Calculated properties

Formula & Symmetry & System & Method & Remark & Result & measured \\
\hline
SnPo & F$\bar{4}$3m & - & HSE & - & volume 49 Å³ per atom & - \\
Mg$_4$SnSb & P4/mmm & - & GGA-PBEsol & - & energy of formation -0.2 eV per atom & - \\
Cs$_3$PS$_3$ & R3m & ε_[1$\bar{1}$00] = +1.5%, uniaxial & BLYP & doubtful: it relaxed to a cell whose proportions differ from the given one's by over 8% & energy relative to the unstrained cell 0.027 meV/atom; uniaxial stress, positive in tension 0.053 GPa & - \\
WZ aluminum arsenide & - & uniaxial [0001] strain of -3.6%, laterally clamped & SG4 & - & calculated smallest direct gap 1.315 eV & unstrained AlAs (F-43m): smallest direct gap = 3.13 eV (Gamma-Gamma) \\
Cd$_4$ZnS$_4$Se & R3m & - & GGA-PBEsol & - & bulk modulus 62 GPa & - \\
CoPdNi$_2$ & R3m & -1.2% equibiaxial strain in (0001) & r²SCAN & - & volume 12 Å³ per atom & - \\
WAl$_2$ & Cmcm & at p = 6 GPa & GGA-PBEsol & - & volume 14 Å³ per atom & - \\
HfZr$_2$SnO$_8$ & P$\bar{4}$2m & - & GGA-PBEsol & - & mean electron mass 0.88 electron masses & - \\
MgZnSn2As4 & I-4 & - & vdW-DF2 & - & volume 30 Å³ per atom & - \\
CdHe$_2$HfF$_6$ & Fm$\bar{3}$m & with the lattice vectors of CdHe$_2$TiF$_6$ & r²SCAN & - & lowest optical phonon at the zone centre (negative if imaginary) -104.5 cm⁻¹; mean electronic relative permittivity 2.090; long-wavelength refractive index (mean over directions) 1.446; birefringence (extraordinary less ordinary index) 0.000 & - \\
ZnGaSnBi$_3$ & C2 & - & GGA-PBEsol & - & density of states within about 0.4 eV of the Fermi level 0.189 states/eV per atom; highest zone-centre vibration of the computed cell 175.4 cm⁻¹ & - \\
Ca2H2BrI & P4mm & - & HSE & - & mean electron mass 0.62 electron masses & - \\
HfTaGe & Fmmm & - & MACE-MPA-0 (machine-learned potential) & - & bulk modulus 175 GPa & - \\
NaAgAl2S4 & I-4 & +1% biaxial strain in the (001) plane & HISS & - & volume 22 Å³ per atom & - \\
Sn2TaSe4Te2 & C2/m & -1% biaxial strain in the (001) plane & r2SCAN+D3(BJ) & - & volume 27 Å³ per atom & - \\
Pt$_4$AlGa$_3$Ge$_4$ & P$\bar{4}$3m & - & PET-OMat-S (machine-learned potential) & - & shear modulus (Hill average) 21.02 GPa; Young's modulus (Hill average) 59.39 GPa; highest zone-centre vibration of the computed cell 262.8 cm⁻¹; energy of mixing from PtGaGe and PtAlGe in the F-43m structure -0.821 meV/atom; Poisson's ratio (Hill average) 0.412; longitudinal speed of sound in a polycrystal 3.772 km/s & - \\
ScCu4In & F-43m & - & SevenNet-0 (machine-learned potential) & - & energy of formation -0.3 eV per atom & - \\
4H-tin(IV) sulfide & - & +1.5% equibiaxial strain in (0001) & HSE06+D3(BJ) & - & calculated band gap 2.0 eV & unstrained SnS2 (4-layer polytype, P63mc): band gap = 2.22 eV (optical absorption) \\
NaInGa$_2$S$_4$ & I4/m & - & r²SCAN & - & mean electron mass 0.50 electron masses & - \\
Tl$_2$Ga$_2$S$_3$Te & P3m1 & - & evGW0@r2SCAN & - & calculated band gap 0.7 eV & - \\
Ir$_2$NiCuAl$_4$ & Cmmm & - & MACE-MPA-0 (machine-learned potential) & - & lowest optical phonon at the zone centre (negative if imaginary) 87.85 cm⁻¹ & - \\
ScCuIn & P63/mmc & - & vdW-DF-C09 & - & energy of formation -0.3 eV per atom & - \\
ZnIn$_2$SnO$_6$ & R3 & ε_[0001] = -1.2%, uniaxial & GGA-PBEsol & without LO-TO splitting & top optical phonon 613 cm⁻¹ & - \\
α-SnS & Pnma & -3% biaxial strain in the (001) plane & GGA-PBEsol & - & lowest optical phonon at the zone centre (negative if imaginary) 44.24 cm⁻¹ & - \\
hexagonal-diamond germanium & - & +1.2% equibiaxial strain in (11$\bar{2}$0) & SevenNet-l3i5 (machine-learned potential) & - & volume 24 Å³ per atom & unstrained Ge (Fd-3m): volume = 22.64 Å³/atom (298 K, diffraction) \\
Cd2Zn4SeS5 & P1 & - & AM05 & - & calculated band gap 1.5 eV & - \\
CsRb$_2$Au$_3$Sb$_2$ & R$\bar{3}$m & - & GGA-PBEsol & - & mean electron mass 0.26 electron masses & - \\
L12 Ni3Mn & Pm-3m & - & GGA-PBEsol & - & net moment 1.1 μB per atom & saturation moment per atom = 1.1 μB (Cu3Au type, 0 K, ordered) \\
SrGa4O7 & C2/c & +1.5% uniaxial strain along [010] & r2SCAN+D3(BJ)-ATM & - & static permittivity 10 & - \\
NaC2Se2 & C2/m & - & TASK & - & hole mass (harmonic mean over directions) 0.421 m_e & - \\
CaMg$_5$Sb$_4$ & P$\bar{3}$m1 & - & r²SCAN & - & mean electron mass 0.31 electron masses & - \\
HfNb$_2$N & P4/nmm & - & GGA-PBEsol & - & energy of formation -0.9 eV per atom & - \\